Computed values

Calculations on Lu (P63/mmc) (+3% biaxial strain in the (11-20) plane) with HSE06 yield a cell volume per atom of 32 Å3/atom. When unstrained Lu (P63/mmc) is measured, the volume is 29.50 Å³/atom (diffraction).

With PBEsol+D3(BJ), we obtain for MgCd3Pb2O8 (R-3m) (remark: doubtful: it includes the strain energy of another functional's geometry) a heat of formation of -1.3 eV atom⁻¹.